Calculated properties

Calculations on 211 MAX phase Ta2AlC with HSE06+D3 yield an E_f of -0.7 eV per atom.
Calculations on Ag6Mo10O33 (space group P-1) with revPBE+D3 (remark: D3 may have made this false) yield an E_f of -1.4 eV per atom.
As measured, KO2 (I4/mmm) has a formation enthalpy of -283 kJ/mol (298 K). Calculations on tetragonal potassium dioxide with B3LYP yield an E_f of -0.9 eV per atom.
With r²SCAN+D3, we obtain for Cs2Ba3(P2O7)2 (space group P212121) an E_f of -2.9 eV per atom.
In experiments on Ni2B (I4/mcm), the formation enthalpy is -63.8 kJ/mol (tetragonal, 298 K). Calculations on Ni2B (space group I4/mcm) with HSEsol yield an E_f of -0.3 eV per atom.
When Cu3SbSe3 (Pnma) is measured, the formation enthalpy is -164 kJ/mol (powder, 298 K, EMF). Calculations on bytízite (Cu3SbSe3) with r²SCAN+rVV10 yield an E_f of -0.2 eV per atom.
With HSE06+D3, we obtain for BaSn5 (space group P6/mmm) an E_f of -0.4 eV per atom.
With rev-vdW-DF2, we obtain for KPb2Cl5 (space group P21/c) (remark: it relaxed far from the starting structure) an E_f of -1.6 eV per atom.
With r2SCAN, we obtain for zirconium triselenide (ZrSe3) (space group P21/m) an E_f of -1.2 eV per atom.
Measurements on LiBr (Fm-3m) find a formation enthalpy of -83.9 kcal/mol, or -1.82 eV/atom (NaCl type, 298 K). With HSE06+D3, we obtain for rock-salt LiBr (space group Fm-3m) an E_f of -1.7 eV per atom.
Calculations on Hg3AsS4Cl (space group P63mc) with revTPSS yield an E_f of -0.2 eV per atom.
When HoRh (Pm-3m) is measured, the formation enthalpy is -174 kJ/mol (298 K, high temperature calorimetry). Calculations on HoRh (space group Pm-3m) with PBE0 yield an E_f of -1.1 eV per atom.
Measurements on LaMg (Pm-3m) find a formation enthalpy of -24.3 kJ/mol (298 K). With MACE-MPA-0 (a learned potential that was trained on PBE), at its own relaxed structure and not DFT's, we obtain for CsCl-type LaMg an E_f of -0.1 eV per atom.
In experiments on LiTaO3 (R3c), the formation enthalpy is -1419.2 kJ/mol (hexagonal, 298 K). With RPBE, we obtain for ferroelectric lithium tantalate (space group R3c) an E_f of -2.6 eV per atom.
Measurements on TaMn2 (P63/mmc) find a formation enthalpy of -43.51 kJ/mol (C14 Laves, MgZn2-type, high-temperature direct synthesis calorimetry). Calculations on C14 TaMn2 with PET-OMATPES (a learned potential that was trained on r²SCAN), at its own relaxed structure and not DFT's yield an E_f of -0.1 eV per atom.
When SrSeO4 (P21/c) is measured, the formation enthalpy is -1143 kJ/mol, or -1.974 eV/atom (298 K). With B3LYP, we obtain for strontium selenate (SrSeO4) (space group P21/c) an E_f of -1.8 eV per atom.
As measured, LiZnN (F-43m) has a formation enthalpy of -137 kJ/mol (powder, high-temperature oxide melt drop solution calorimetry). With PBE+D3, we obtain for Nowotny–Juza lithium zinc nitride an E_f of -0.4 eV per atom.
With LDA, we obtain for Tl4PbTe3 (space group I4/mcm) an E_f of -0.3 eV per atom.
Experimentally, Bi2Te3 (R-3m) has a formation enthalpy of -77.4 kJ/mol (298 K). With r²SCAN-L, we obtain for rhombohedral Bi2Te3 (space group R-3m) an E_f of -0.3 eV per atom.
As measured, CaBr2 (Pnnm) has a formation enthalpy of -683 kJ/mol (298.15 K, solution calorimetry). Calculations on CaCl2-type CaBr2 (space group Pnnm) with r2SCAN yield an E_f of -2.3 eV per atom.
With PBE+D3, we obtain for AlB2-type yttrium diboride an E_f of -0.6 eV per atom.
In experiments on ThO2 (Fm-3m), the formation enthalpy is -1227 kJ/mol, or -4.2381 eV/atom (thorianite, cubic, 298 K). With SCAN, we obtain for cubic thoria an E_f of -4.2 eV per atom.
When BiOBr (P4/nmm) is measured, the formation enthalpy is -297 kJ/mol. Calculations on tetragonal BiOBr (space group P4/nmm) with revPBE+D3 yield an E_f of -1.2 eV per atom.
Experiment gives YMg (Pm-3m) a formation enthalpy of -25.3 kJ/mol (by calorimetry). Calculations on B2 YMg (space group Pm-3m) with B3LYP yield an E_f of -0.1 eV per atom.
Calculations on rubidium calcium fluoride (RbCaF3) (space group Pm-3m) with optB88-vdW yield an E_f of -3.7 eV per atom.
With HSE06, we obtain for iridium diselenide (IrSe2) (space group Pnma) an E_f of -0.5 eV per atom.
Calculations on SrGa2S4 (space group Fddd) with PBE0 yield an E_f of -1.3 eV per atom.
As measured, Ta2C (P-3m1) has a formation enthalpy of -197.5 kJ/mol (298 K). Calculations on α-Ta2C (space group P-3m1) with r²SCAN, corrected for spin-orbit coupling yield an E_f of -0.7 eV per atom.
When YH2 (Fm-3m) is measured, the formation enthalpy is -225 kJ/mol. Calculations on delta-YH2 (space group Fm-3m) with PBEsol yield an E_f of -0.8 eV per atom.
With r2SCAN, we obtain for CoNb2O6 (space group Pbcn) an E_f of -2.5 eV per atom.
Measurements on CaZrO3 (Pnma) find a formation enthalpy of -1767 kJ/mol (298 K, Kubaschewski's thermochemical tables). With rVV10, we obtain for cubic perovskite calcium zirconium oxide an E_f of -3.3 eV per atom.
In the lab, OsO4 (C2/c) shows a formation enthalpy of -394.1 kJ/mol. Calculations on osmium(VIII) oxide (OsO4) (space group C2/c) with HSE06, corrected for spin-orbit coupling yield an E_f of -0.8 eV per atom.